{"compound": "tetragonal Sc6In4GaSn", "space_group": "I4/mmm, No. 139", "method": "PBEsol", "volume [Å³/atom]": 21}
{"compound": "SrCuGa", "space_group": "P63/mmc", "method": "PET-OMAD-S (machine-learned potential)", "elastic constant C44 [GPa]": 21.27, "Poisson's ratio (Hill average)": 0.339, "longitudinal speed of sound in a polycrystal [km/s]": 3.429, "transverse speed of sound in a polycrystal [km/s]": 1.691, "elastic Debye temperature [K]": 198.0}
{"compound": "B3 magnesium telluride", "system": "under uniaxial strain of +2% in the [001] direction", "method": "evGW@r2SCAN", "calculated band gap [eV]": 4.4, "experimental value": "unstrained MgTe (F-43m): band gap = 3.67 eV (2 K)"}
{"compound": "monoclinic Ag2BiAsO6", "space_group": "C2, No. 5", "system": "under uniaxial strain of -1.2% in the [100] direction", "method": "r2SCAN", "lowest optical phonon at the zone centre (negative if imaginary) [cm⁻¹]": 63.71}
{"compound": "tetragonal Fe3CoPd2", "space_group": "P4/mmm, No. 123", "system": "at the lattice parameters of Fe3CoNi2", "method": "PBEsol+DMFT", "largest lasting moment of a d shell in the paramagnet [μB]": 2.216, "largest instantaneous moment of a d shell [μB]": 2.580}
{"compound": "rock-salt HfC", "space_group": "Fm-3m", "system": "+1.5% uniaxial strain along [110]", "method": "PBEsol", "phonon-limited resistivity at 300 K [μΩ cm]": 14, "experimental value": "unstrained HfC (cubic, Fm-3m): resistivity = 40 μΩ cm (293 K)"}
{"compound": "tetragonal CdSiN2", "space_group": "I-42d, No. 122", "system": "-1.5% equibiaxial strain in (001)", "method": "PBEsol", "volume [Å³/atom]": 12}
{"compound": "tetragonal HfTiSi", "space_group": "I4/mmm, No. 139", "method": "optB88-vdW", "density of states within about 0.2 eV of the Fermi level [states/eV per atom]": 0.903}
{"compound": "In2B3P4As", "space_group": "R3m", "method": "PBEsol", "remark": "without LO-TO splitting", "highest zone-center phonon frequency [cm-1]": 730}
{"compound": "trigonal Ag3O", "space_group": "P-31m, No. 162", "method": "AM05", "volume [Å³/atom]": 15, "experimental value": "volume = 15.16 Å³/atom (diffraction)"}
{"compound": "tetragonal SrNi2Si2", "space_group": "I4/mmm, No. 139", "system": "-3.6% equibiaxial strain in (001)", "method": "HSE06", "volume [Å³/atom]": 16}
{"compound": "rhombohedral discandium carbide", "space_group": "R-3m, No. 166", "system": "at the lattice parameters of Y2C", "method": "HSE06", "calculated band gap [eV]": 0.0}
{"compound": "SbTeSe", "space_group": "C2/m", "method": "MS-B86bl", "formation energy [eV/atom]": -0.1}
{"compound": "ZrZn3", "space_group": "Pm-3m", "method": "HSE06", "density of states within about 0.2 eV of the Fermi level [states/eV per atom]": 0.535, "mean Fermi velocity [10⁵ m/s]": 5.364}
{"compound": "kesterite CuAgZnSnS4", "method": "r2SCAN0", "calculated band gap [eV]": 2.2, "experimental value": "CuAgZnSnS4 (I-4): band gap = 1.57 eV (film, reflectance)"}
{"compound": "tetragonal WMo2Ni", "space_group": "I4/mmm, No. 139", "method": "PET-OMat-S (machine-learned potential)", "bulk modulus [GPa]": 238}
{"compound": "monoclinic Ge2BiSbTe5", "space_group": "Cm, No. 8", "method": "HSE06", "calculated band gap [eV]": 0.3}
{"compound": "tetragonal YPt2Cu", "space_group": "P4/mmm, No. 123", "method": "r2SCAN", "density [g/cm³]": 13.50, "mean distance to the nearest neighbour [Å]": 2.844, "lattice constant a [Å]": 4.134, "lattice constant c [Å]": 3.906, "mean distance from the Cu site to its 12 nearest neighbours [Å]": 2.870}
{"compound": "chalcopyrite copper gallium telluride", "space_group": "I-42d, No. 122", "method": "HSE06", "formation energy [eV/atom]": -0.4, "experimental value": "formation enthalpy = -168.2 kJ/mol"}
{"compound": "monoclinic Mg2Cd3Se2S3", "space_group": "Cm, No. 8", "method": "PBEsol", "formation energy [eV/atom]": -0.9}
{"compound": "trigonal CdZrSeO6", "space_group": "P312, No. 149", "method": "LDA+U", "lowest optical phonon at the zone centre (negative if imaginary) [cm⁻¹]": -35.59, "mean electronic relative permittivity": 4.796, "long-wavelength refractive index (mean over directions)": 2.190}
{"compound": "trigonal Fe3Al2Si", "space_group": "P-3m1, No. 164", "method": "PBEsol", "volume [Å³/atom]": 11}
{"compound": "tetragonal CoPtSi4", "space_group": "P4/mmm, No. 123", "system": "6 GPa", "method": "BLYP", "calculated band gap [eV]": 0.0}
{"compound": "monoclinic carbon diselenide", "space_group": "C2/c, No. 15", "method": "HSE06+D3(BJ)", "lowest optical phonon at the zone centre (negative if imaginary) [cm⁻¹]": 42.53}